At the r2SCAN+rVV10 level, SnPtS₄ (P3̄m1) (+2% biaxial strain in (0001), no Poisson relaxation) shows a strain energy of 10.87 meV/atom and a mean in-plane stress (negative in compression) of 3.986 GPa.
At the PET-MAD-S 1.6 (machine-learned potential) level, ordered InTe₀.₅S₀.₅ (Ima2) shows an E_f of -0.47 eV atom⁻¹.
At the rev-vdW-DF2 level, HfSi₄C₃Ge₂ (R3m) shows an E_f of 0.04 eV atom⁻¹.
At the r2SCAN level, VFeO3 (R-3) shows a calculated lowest unoccupied minus highest occupied band energy on the Brillouin-zone sampling grid (can exceed the band gap, 0 if smaller than 0.1 eV) of 0.00 eV.
According to SCAN, HfMoSi₂ (Pmm2) has an E_f of -0.30 eV atom⁻¹.
According to rVV10, ZrTa₃Si₄ (Pmm2) (at 12 gigapascals) has a near-Fermi-level density of states (DOS, window half-width ≈ 0.2 eV) of 0.405 states/eV per atom.
At the PBE level, TaNbP2 (P-6m2) (remark: without LO-TO splitting) shows a highest optical phonon frequency at Γ of 386 cm-1.
At the PBE level, Y₂CoIn₈ (P4/mmm) shows a near-Fermi-level density of states (DOS, window half-width ≈ 0.4 eV) of 0.455 states/eV per atom.
At the PBE+D3(BJ) level, 4H-gallium monoselenide shows a cell volume per atom of 24.6 Å³/atom. In experiments on it, the volume is 24.41 Å³/atom (diffraction).
At the r2SCAN level, B2 IrAl (Pm-3m) shows an average electron speed at the Fermi level of 4.197 10⁵ m/s and a temperature of fusion (T_fus) of 2609 K. When it is measured, the melting point is 2393 K (phase-diagram study by thermal analysis).
According to PBEsol, CrZnSSe (Cm) (remark: not the ground state) has a magnetization M of 0.00 μB per atom.
At the EAM (force field) level, L11 NiCu (R-3m) (+1% biaxial strain in the (0001) plane) shows a strain energy of 2.225 meV/atom and a mean in-plane stress (negative in compression) of 3.033 GPa.
At the PBEsol level, TiAlN2 (I-42d) shows a near-Fermi-level density of states (DOS, window half-width ≈ 0.2 eV) of 0.583 states/eV per atom.
At the LDA level, B2Te5 (I4/m) shows a calculated bandgap of 0.58 eV.
According to PET-OMAD-S (machine-learned potential), alpha-BIBO (-0.8% axial strain in the [001] direction) has a strain energy of 0.271 meV/atom and a uniaxial stress σ (positive in tension) of -0.917 GPa.
According to PBE, hcp rhenium has a bulk elastic modulus of 374 GPa. In the lab, it shows a bulk modulus of 360 GPa (hcp).
According to r2SCAN, TaWCr₂P₄ (Amm2) (at 9 gigapascals) has a calculated bandgap of 0.00 eV.
According to PBE+U, KYCrO₄ (Pbcm) has an E_f of -2.72 eV atom⁻¹.
According to LDA, CdZnSSe (Pmm2) has a bulk elastic modulus of 68 GPa.
According to rSCAN, ordered Sn₀.₇₅Ge₀.₂₅O₂ (P2) (+2% axial strain in the [010] direction) (remark: doubtful) has a hole conductivity effective mass (directional harmonic mean) of 2.693 m_e.
According to PBE, TiGeSi (Fdd2) has an E_f of -0.46 eV atom⁻¹.
At the PET-OMat-S (machine-learned potential) level, Sc₄InAl₂N₇ (R3m) (-0.75% axial strain in the [11̄00] direction) shows a cell volume per atom of 10.8 Å³/atom.
At the HSE06 level, Sn2STe (Pm) (+0.75% biaxial strain in the (010) plane) shows a calculated bandgap of 0.00 eV.
At the r2SCAN+D3(BJ) level, MgSn₂ZnO₄ (P4mm) shows a hole conductivity effective mass (directional harmonic mean) of 0.640 m_e.
At the LDA level, CrFeCoSi (F-43m) shows a near-Fermi-level density of states (DOS, window half-width ≈ 0.2 eV) of 1.005 states/eV per atom, an average electron speed at the Fermi level of 1.585 10⁵ m/s, a spin polarization around the Fermi energy of -31.62 % and a largest local spin magnetic moment μ_spin of 1.710 μB.
At the PBE level, PdNi₃Si₄ (Pm) shows an E_f of -0.46 eV atom⁻¹.
According to PBEsol, bismuthyl bromide (BiOBr) (Pnma) ((001) in-plane biaxial strain of +2.25%) (remark: without LO-TO splitting) has a highest optical phonon frequency at Γ of 480 cm-1.
At the PBEsol level, FeSi (P63/mmc) (started as wurtzite) shows a mass density of 4.616 g/cm3, a mean NN distance of 2.255 Å, a lattice parameter along the a axis of 3.932 Å, a cell length c of 4.511 Å and a shortest Fe–X distance (X any atom) of 2.255 Å. Experiment gives FeSi (P213) a density of 6.1 g/cm³.
At the LDA level, silver tantalate (AgTaO₃) (Pm3̄m) ((001) in-plane biaxial strain of -1%) shows an effective mass of electrons of 0.33 m_e.
According to PBE, Hf3Co3GeSi2 (P-62m) has a cell volume per atom of 14.8 Å³/atom.
According to PBE, Ga2AlP2As (P3m1) has an effective mass of electrons of 0.10 m_e.
According to PBEsol, ordered Ge₀.₃₇₅Si₀.₆₂₅ (Cm) (+3% axial strain in the [100] direction) has a strain energy of 8.845 meV/atom and a uniaxial stress σ (positive in tension) of 4.589 GPa.